DFT results

[r2SCAN+rVV10] monoclinic Ni2Te3O8 (C2/c, #15): largest atomic moment = 1.63 μB, magnetisation = 0.00 T, lead of parallel spins over the best other order = -8 meV per magnetic atom
[DFT (r2SCAN)] cubic MnTe (manganese telluride) (F-43m, #216): largest atomic moment = 4.36 μB, magnetisation = 0.00 T, lead of parallel spins over the best other order = -100 meV per magnetic atom; vs experiment: MnTe (hexagonal NiAs type, P63/mmc): ordered moment = 4.8 μB (for Mn, neutron diffraction)
[DFT (r2SCAN)] triclinic NaCuFe2S4 (P-1, #2): largest atomic moment = 3.37 μB, magnetisation = 0.00 T, lead of parallel spins over the best other order = -417 meV per magnetic atom
[r2SCAN+rVV10] orthorhombic RbMn2AlO6 (Cmcm, #63) (remark: the magnetic order is undecided): largest atomic moment = 2.55 μB, magnetisation = 0.50 T, lead of parallel spins over the best other order = 0.0 meV per magnetic atom
[r2SCAN+U] monoclinic K4V7SbO20 (Pm, #6): largest atomic moment = 0.69 μB, magnetisation = 0.00 T, lead of parallel spins over the best other order = -3 meV per magnetic atom
[DFT (r2SCAN)] NdMnIr3B (P6/mmm) (remark: 4f moments left out): largest atomic moment = 3.65 μB, magnetisation = 0.00 T, size of the spin polarisation at Fermi level = 0.0 %, lead of parallel spins over the best other order = -86 meV per magnetic atom
[DFT (r2SCAN)] orthorhombic Nb2Mn2FeB2 (Pmmn, #59): largest atomic moment = 3.78 μB, magnetisation = 0.00 T, size of the spin polarisation at Fermi level = 0.0 %, lead of parallel spins over the best other order = -193 meV per magnetic atom
[r2SCAN+rVV10] tetragonal Mn2CoH5 (I4mm, #107): largest atomic moment = 3.77 μB, magnetisation = 0.00 T, size of the spin polarisation at Fermi level = 0.0 %, lead of parallel spins over the best other order = -196 meV per magnetic atom
[DFT-PBE] MnHfTaO6 (Fdd2): largest atomic moment = 3.21 μB, magnetisation = 0.00 T, lead of parallel spins over the best other order = -5 meV per magnetic atom
[r2SCAN+U+rVV10] monoclinic Rb4Mn3Br12 (C2/m, #12) (remark: the magnetic order is undecided): largest atomic moment = 4.51 μB, magnetisation = 0.06 T, lead of parallel spins over the best other order = -0.9 meV per magnetic atom
[DFT (r2SCAN)] La3Mg4Cd4 (R-3m) (remark: the magnetic order is undecided): largest atomic moment = 0.07 μB, magnetisation = 0.02 T, size of the spin polarisation at Fermi level = 7 %, lead of parallel spins over the best other order = 2 meV per magnetic atom
[DFT (r2SCAN)] BaMnS6 (R-3): largest atomic moment = 2.85 μB, magnetisation = 0.00 T, lead of parallel spins over the best other order = -49 meV per magnetic atom